Task: estimate the r²SCAN result for Ca₂In₂O₅ [No. 139] (remark: without LO-TO splitting).
Answer: maximum zone-center phonon frequency (no LO-TO splitting) 946 cm-1

Task: estimate the GFN1-xTB (tight binding) result for In₂Ga₃AlP₆ [No. 156] (remark: without LO-TO splitting).
Answer: maximum zone-center phonon frequency (no LO-TO splitting) 389 cm-1

Q: What does r2SCAN+rVV10 give for HfSeS [No. 164] (+3% biaxial strain in the (0001) plane, other dimensions held) (remark: without LO-TO splitting)?
A: The maximum zone-center phonon frequency (no LO-TO splitting) is 305 cm-1.

Q: What does SevenNet-l3i5 (machine-learned potential) give for Ag₂GaAlO₄ [No. 12] (remark: without LO-TO splitting)?
A: The maximum zone-center phonon frequency (no LO-TO splitting) is 595 cm-1.

Q: What does GGA-PBE give for ZrO₂ [No. 225] (on the lattice of CeO2) (remark: without LO-TO splitting)?
A: The maximum zone-center phonon frequency (no LO-TO splitting) is 389 cm-1.
Experimentally, unstrained ZrO2 (monoclinic, P21/c) has a highest zone-centre phonon of 753 cm⁻¹ (powder, Raman spectroscopy).

Task: estimate the PW91 result for BaSb₂O₆ [No. 162] (remark: without LO-TO splitting).
Answer: maximum zone-center phonon frequency (no LO-TO splitting) 614 cm-1

Q: What does GGA-PBEsol give for YAl₂Si₂ [No. 164] (at 2 GPa) (remark: without LO-TO splitting)?
A: The maximum zone-center phonon frequency (no LO-TO splitting) is 394 cm-1.

Q: What does GGA-PBEsol give for hcp Y [P63/mmc] (remark: without LO-TO splitting)?
A: The maximum zone-center phonon frequency (no LO-TO splitting) is 154 cm-1.

Q: What does GGA-PBEsol give for alpha-quartz GeO₂ (remark: without LO-TO splitting)?
A: The maximum zone-center phonon frequency (no LO-TO splitting) is 902 cm-1.
Experiment gives GeO2 (P3121) a highest zone-centre phonon of 960 cm⁻¹ (Raman).

Task: estimate the LDA result for YSi₂TaO₈ [No. 119] (remark: without LO-TO splitting).
Answer: maximum zone-center phonon frequency (no LO-TO splitting) 1070 cm-1

Task: estimate the PET-MAD-S 1.6+D3(BJ) (machine-learned potential) result for wurtzite GaP [No. 186] (remark: without LO-TO splitting).
Answer: maximum zone-center phonon frequency (no LO-TO splitting) 370 cm-1
In experiments on GaP (F-43m), the highest zone-centre phonon is 364.8 cm⁻¹ (far-infrared ellipsometry).

Q: What does r²SCAN give for LaYO₃ [No. 164] (remark: without LO-TO splitting)?
A: The maximum zone-center phonon frequency (no LO-TO splitting) is 551 cm-1.

Q: What does GGA-PBEsol give for Ge₃Si [No. 115] (-1% uniaxial strain along [001]) (remark: without LO-TO splitting)?
A: The maximum zone-center phonon frequency (no LO-TO splitting) is 396 cm-1.

Q: What does SevenNet-l3i5 (machine-learned potential) give for Ag₂PdSn [No. 6] (remark: without LO-TO splitting)?
A: The maximum zone-center phonon frequency (no LO-TO splitting) is 153 cm-1.

Q: What does GGA-PBEsol give for B2 NiAl [No. 221] (+1.6% biaxial strain in the (110) plane) (remark: without LO-TO splitting)?
A: The maximum zone-center phonon frequency (no LO-TO splitting) is 308 cm-1.

Task: estimate the MACE-MPA-0 (machine-learned potential) result for ZrMoC2 [P4/mmm] (remark: without LO-TO splitting).
Answer: maximum zone-center phonon frequency (no LO-TO splitting) 570 cm-1